First-principles data

1. Cd1 Ge1 K2 Te4 (I-4): rev-vdW-DF2 electron effective mass 2.32 electron masses
2. Ge2 Mg2 P1 Sb3 (C2): r2SCAN formation energy -0.2 eV per atom
3. Cd2 Hg1 Se1 Te2 (Imm2): HISS volume 33 Å³ per atom
4. AgGaP2Se4S2 (C2): r²SCAN+D3(BJ) mean distance from S to its nearest neighbour 2.029 Å, mean distance from Se to its nearest neighbour 2.200 Å
5. Al2 In1 N4 Sc1 (P-4m2), (001) biaxial strain, ε = +2.4%: PBEsol energy relative to the unstrained cell 7.303 meV/atom, mean in-plane stress, positive in tension 3.760 GPa
6. Ga1 In3 Sb4 (Pmm2): mTASK (remark: doubtful: the gap is so narrow that the bands may be inverted) hole mass (harmonic mean over directions) 0.047 m_e
7. Ca2LaNbO6 (R3), at 16 GPa: AM05 mean electronic relative permittivity 4.722, long-wavelength refractive index (mean over directions) 2.173, birefringence (extraordinary less ordinary index) -0.077
8. Ca1 P4 (P2₁/c): PET-MAD-S 1.6 (machine-learned potential) shear modulus (Hill average) 26.40 GPa, Young's modulus (Hill average) 67.30 GPa, Poisson's ratio (Hill average) 0.275, longitudinal speed of sound in a polycrystal 6.013 km/s, transverse speed of sound in a polycrystal 3.351 km/s, elastic Debye temperature 389.7 K
9. Cd1 Hg1 Se2 (R3m), at the lattice parameters of HgZnSe₂: r²SCAN+rVV10 (remark: doubtful: the gap is so narrow that the bands may be crossed or inverted) theoretical smallest direct gap 0.142 eV
10. Cd3 Hg2 S1 Te4 (Imm2): PET-OMAD-S (machine-learned potential) formation energy -0.3 eV per atom
11. RbNaPtH2 (R3m): r2SCAN volume 25 Å³ per atom
12. Cu1 Rh1 Ti1 (C2/c): PBEsol density of states within about 0.2 eV of the Fermi level 0.496 states/eV per atom, shear modulus (Hill average) 46.03 GPa, Young's modulus (Hill average) 128.0 GPa, Poisson's ratio (Hill average) 0.390, longitudinal speed of sound in a polycrystal 5.406 km/s, transverse speed of sound in a polycrystal 2.297 km/s
13. β-zirconium molybdate, +2% axial strain in the [100] direction: G0W0+BSE binding energy of the lowest direct exciton 0.915 eV, energy of the lowest bright exciton 4.161 eV, refractive index at 589 nm with excitons 2.304
14. Al2 Ga1 N4 Sc1 (Pmm2): r2SCAN lattice constant a 3.195 Å, lattice constant b 6.405 Å, lattice constant c 4.535 Å, density 4.020 g/cm³, mean distance to the nearest neighbour 1.933 Å
15. BaAgZnAs2 (I-4m2): HISS+SOC theoretical band gap 0.0 eV
16. Cs1 F1 H1 (C2/m), at 4.5 GPa: r2SCAN (remark: doubtful: two programs disagree under PBEsol) shortest distance from H to its first shell of neighbours 0.757 Å, longest distance from H to its first shell of neighbours 0.757 Å
17. Ag1 Ni1 Sc1 Sn1 (F-43m): HSE06 theoretical band gap 0.0 eV
18. F5 Fr2 Nb1 O1 (I4mm), -4.5% axial strain along [100] at fixed cross-section: r2SCAN static dielectric constant 6
19. KTaO₃ (potassium tantalate) (Cmmm): PET-OMAD-S (machine-learned potential) volume 13 Å³ per atom; vs measured: KTaO3 (Pm-3m): volume = 12.69 Å³/atom (298 K, diffraction)
20. Cu2TeCl6 (R-3): rVV10 theoretical band gap 1.3 eV
21. Au (gold) (Im-3m): r2SCAN density of states within about 0.2 eV of the Fermi level 0.269 states/eV per atom, mean Fermi velocity 14.70 10⁵ m/s, Drude plasma energy (mean over directions) 9.425 eV, resistivity times mean free path, ρλ (mean over directions) 8.261 10⁻¹⁶ Ω m²; vs measured: Au (Fm-3m): plasma energy = 9.03 eV
22. Cu2 Ge1 Hg1 S2 Te2 (Fmm2): PBEsol density of states within about 0.2 eV of the Fermi level 0.117 states/eV per atom, shear modulus (Hill average) 21.79 GPa, Young's modulus (Hill average) 58.57 GPa, Poisson's ratio (Hill average) 0.344, longitudinal speed of sound in a polycrystal 3.799 km/s, transverse speed of sound in a polycrystal 1.853 km/s
23. Cd3 Mg1 S4 (P3m1), +1.5% axial strain in the [0001] direction: r2SCAN lowest optical phonon at the zone centre (negative if imaginary) 35.85 cm⁻¹, mean electronic relative permittivity 4.935, long-wavelength refractive index (mean over directions) 2.222
24. ZnS (zinc sulfide) (P3m1), strained +5.4% in shear between [0001] and [1-100]: r2SCAN energy relative to the unstrained cell 5.389 meV/atom, shear stress 1.629 GPa